Computed values

[WC] SnPbTe2 in R-3m: computed Eg = 0.31 eV
[LDA] HgCu₂SiSeTe₃ in Cm, No. 8, ε_[100] = -2.4%, uniaxial: computed Eg = 0.00 eV
[PBEsol] Ni₂TaZr₃ in Fmm2, No. 42: computed Eg = 0.00 eV
[MVS] CdMg₅O₆ in Amm2, No. 38: computed Eg = 2.35 eV
[GW (G₀W₀@r2SCAN)] Zn₃Cd₃S₂Te₄ in P3m1, No. 156: computed Eg = 1.02 eV
[PBEsol+DMFT] Cu₂AuPd₂ in C2/m, No. 12: computed Eg = 0.00 eV
[HSE06] Pt₂RhSc in P4/mmm, No. 123, lattice parameters set to ScRhAu₂ values: computed Eg = 0.00 eV
[HSE06] Bi₃Rb₃Te₂SSe₃ in Cm, No. 8, lattice parameters set to K₃Bi₃Te₂SSe₃ values: computed Eg = 1.61 eV
[HSE12s] IrBaGe₂ in R3̄m, No. 166: computed Eg = 0.00 eV
[HSE06] MgZnIn4O8 in F-43m, -2.25% uniaxial strain along [111]: computed Eg = 3.23 eV
[OFR2] GeSi₃C₃Sn in R3m, No. 160: computed Eg = 0.00 eV
[evGW0@r2SCAN] RbLi2BiBr3Cl3 in P1, +1% biaxial strain in the (100) plane: computed Eg = 5.98 eV
[AM05] Mo₆NbW in Amm2, No. 38: computed Eg = 0.00 eV
[HSE06] AgZn2Ga in R3m, +2.25% shear strain between [1-100] and [11-20]: computed Eg = 0.00 eV
[GW (G₀W₀@r2SCAN)] Al₄Ag₄S₅O₃ in P1, No. 1: computed Eg = 2.18 eV
[MS-PBEl] Ga3NP2 in Imm2: computed Eg = 0.58 eV
[SOGGA] γ′-GaSe in R-3m, -4.5% biaxial strain in the (0001) plane, other dimensions held: computed Eg = 1.41 eV [observed: unstrained GaSe (phase not stated): band gap 2.05 eV (298 K)]
[SCAN+rVV10] TlIn₂RbSe₄ in P6̄m2, No. 187, (101̄0)-plane biaxial strain: +1%: computed Eg = 0.99 eV
[DSH] Ga3B4P7 in R3m: computed Eg = 1.00 eV
[vdW-DF-C09] Al₄NiLaGe₂ in R3̄m, No. 166, (0001)-plane biaxial strain: -1%: computed Eg = 0.00 eV
[PBEsol] GaCdAsS in R3m, No. 160, (0001)-plane biaxial strain: -1%: computed Eg = 0.53 eV
[TASK] Al₃InP₂SbAs in Cm, No. 8: computed Eg = 1.43 eV
[optB88-vdW] Au₂BaSi in Pmmn, No. 59: computed Eg = 0.00 eV
[HSE06] La₂MgN₂ in I4/mmm, No. 139: computed Eg = 0.00 eV
[DD-r2SCANH+SOC] ordered GaTe₀.₅Se₀.₅ in P6̄m2, No. 187: computed Eg = 1.15 eV [observed: GaTe0.5Se0.5 (alloy, monoclinic, C2/m): band gap 1.8 eV (nanostructure, photoluminescence)]
[mBEEF] SnCuHf in P6₃mc, No. 186: computed Eg = 0.00 eV
[HSE12s] ordered InP₀.₂₅Sb₀.₇₅ in R3m, No. 160: computed Eg = 0.00 eV
[DSH] Bi₃GaAl₂Rb₃H₃ in R3, No. 146, +3% strain along the [11̄00] axis, no transverse cell relaxation: computed Eg = 0.82 eV
[vdW-DF3-opt2] BiSF in P3m1, No. 156: computed Eg = 1.41 eV
[optB88-vdW] L12 Rh₃Ti, ε_[001] = +1.5%, uniaxial: computed Eg = 0.00 eV [observed: unstrained Rh3Ti (Pm-3m): band gap 0 eV (a metal, no gap)]
[PBEsol] ZrMgK₂S₄ in P2/m, No. 10: computed Eg = 1.13 eV
[HSE12s] MnP-type PdGe in Pnma, No. 62: computed Eg = 0.00 eV